KScTe2 (R-3m); DFT (r2SCAN); average volume per atom 32.7 A^3/atom
TlMnF6 (R-3); SevenNet-0 (machine-learned potential); average volume per atom 16.5 A^3/atom
Fe3Co2Ni5 (P3m1); DFT (PBEsol); average volume per atom 10.6 A^3/atom
Mn13Co2 (C2/m), at 2.5 GPa; MEAM (force field); average volume per atom 12.0 A^3/atom
HfCoGa2 (Cmcm), +1% biaxial strain in the (100) plane; PET-OMat-S (machine-learned potential); average volume per atom 15.5 A^3/atom [experiment: unstrained HfCoGa2 (I4mm): volume = 15.17 Å³/atom (diffraction)]
V11Ni (Immm); DFT (PBEsol); average volume per atom 12.7 A^3/atom
Ta2WB6 (R-3m), -1% uniaxial strain along [11-20]; DFT (PBEsol); average volume per atom 8.9 A^3/atom
BaSrIn2P2 (P-3m1); DFT (r2SCAN); average volume per atom 29.4 A^3/atom